Compound  Symmetry  Case  Theory  Remark  E_vac − E_CBM [eV]  observed
AgInGe2O6  R-3  (11-20) surface, 10.4 Å film  PBE+D3(BJ)  -  5.6  -
TaNbAs2(010) surface  Imm2  slab thickness = 3.4 Å  LDA  -  5.1  -
r-BN  R3m  sheet, 5 layers  PBEsol  doubtful  1.6  BN (cubic, F-43m): electron affinity -0.3 eV
HfO2(010) surface  Pca21  slab thickness = 10.1 Å  PBE  -  3.5  HfO2 (phase not stated): electron affinity 2.5 eV
Cd2HgSeTe2  Imm2  (010) surface, 4.6 Å film  LDA  -  3.8  -
AlInTeSe  -  two-dimensional crystal  LDA  doubtful  4.3  -
ScAlN2(010) surface  Pmmn  slab thickness = 10.9 Å  r²SCAN  -  2.6  -
Hg2STe(11-20) surface  R3m  slab thickness = 8.8 Å  r²SCAN+D4  -  4.4  -
2H-CuInO2  P63/mmc  (11-20) surface, 6.6 Å film  PBEsol  -  4.4  -
orthorhombic GeS  -  two-dimensional crystal, 4 layers thick  optB88-vdW  -  3.4  GeS (Pnma): electron affinity 4.11 eV (photoemission ionisation energy minus band gap)
beta-InSe  P63/mmc  sheet, 3 layers  r²SCAN+rVV10  -  4.5  InSe (layered, R3m): electron affinity 4.45 eV (few layers)
GeAsSe  Pnna  two-dimensional crystal, 3 layers thick  HSE06@PBE  -  3.6  -